At the HSE06 level, BaSnV2O8 (P-3m1) (at the lattice parameters of BaTiV2O8) shows a theoretical band gap of 4.95 eV.
According to PET-MAD-S 1.6 (machine-learned potential), Cu4In3Bi (C2/c) has a transverse sound velocity vt of the polycrystalline aggregate of 1.433 km s⁻¹ and a Debye temperature (elastic) of 180.3 K.
At the MACE-MPA-0+D3(BJ) (machine-learned potential) level, In3AlAs2Sb2 (P-4m2) (under uniaxial strain of +2.4% in the [100] direction) shows an E_strain of 2.871 meV/atom and a σ_uniaxial (tensile > 0) of 1.291 GPa.
According to MACE-MPA-0 (machine-learned potential), Ca6NAsBi2 (Fm-3m) has a formation energy of -0.99 eV/atom.
According to rVV10, C10H8Br2F2Sb2Pd (P-1) has an average DOS within approximately ±0.4 eV of the Fermi level of 0.163 states/eV per atom.
At the B3LYP level, Na2AgTlF6 (R3) shows a theoretical minimum vertical band gap of 3.164 eV.
At the MACE-MPA-0 (machine-learned potential) level, Zr2AlO (P63/mmc) (remark: doubtful: it relaxed to a cell whose proportions differ from the given one's by over 8%) shows a cell volume per atom of 16.5 Å³/atom.
According to MACE-MPA-0 (machine-learned potential), LiPbCoH6 (P3m1) has a bulk modulus of 42 GPa.
At the PBEsol level, AgAlGeS4 (C2) shows a CBM effective mass of 0.81 mₑ.
At the r2SCAN level, B20 PtAl (P213) shows a bulk modulus of 204 GPa.
According to r2SCAN, FeNiMn2O6 (R3) (remark: not the ground state) has a formation energy of -1.77 eV/atom.
At the MS0 level, Mg4AlSe5 (I4/mmm) shows an average DOS within approximately ±0.2 eV of the Fermi level of 0.070 states/eV per atom.
According to mBEEF, Fe5Pb (P-3m1) (no spin) has an average DOS within approximately ±0.2 eV of the Fermi level of 1.547 states/eV per atom and a total energy with respect to the ferromagnetically initialised solution of 925.9 meV per Fe atom.
At the LDA level, Ba2NbIrO6 (Fm-3m) (remark: without LO-TO splitting) shows a highest phonon wavenumber at q = 0 (without LO–TO splitting) of 804 cm-1.
At the r2SCAN level, Pb2CdSSe2 (I4mm) (+0.8% biaxial strain in the (001) plane) shows an ε⊥ (normal to the (001) plane) of -0.317 %.
According to PBEsol, CaNiSi2 (P63/mmc) (under uniaxial strain of -1% in the [0001] direction) has an average DOS within approximately ±0.2 eV of the Fermi level of 0.323 states/eV per atom, an E_strain of 0.551 meV/atom and a σ_uniaxial (tensile > 0) of -0.986 GPa.
At the r2SCAN+D3(BJ)-ATM level, C7H3ClN2O2 (P-1) (P = 1.5 GPa) (remark: doubtful) shows a CBM effective mass of 7.72 mₑ.
According to AM05, Rb2Hg3Pb2S8 (P-1) has a hole conductivity effective mass (directional harmonic mean) of 1.243 mₑ.
At the HLE17 level, AlCo3 (Pm-3m) (+3% (001) biaxial strain, out-of-plane dimension fixed) shows a theoretical band gap of 0.00 eV.
At the r2SCAN+D3(BJ) level, C2H3N (methyl cyanide) (P21/c) (P = 3 GPa) shows a cell volume per atom of 8.3 Å³/atom. Measurements on C2H3N (P21/c) at ambient pressure find a volume of 11.06 Å³/atom (201 K, diffraction).
According to PBEsol, GdRhP (I41md) has a theoretical band gap of 0.00 eV.
At the mBJ level, AgH4WNSe4 (I-4) (at the lattice parameters of AgH4WNS4) shows a theoretical minimum vertical band gap of 1.742 eV.
At the r2SCAN level, SrPtCuGa2 (P4/nmm) ((001) in-plane biaxial strain of +1%) (remark: doubtful) shows an average DOS within approximately ±0.2 eV of the Fermi level of 0.456 states/eV per atom.
According to TASK, WTiMo2Te8 (Imm2) has an average DOS within approximately ±0.4 eV of the Fermi level of 0.343 states/eV per atom.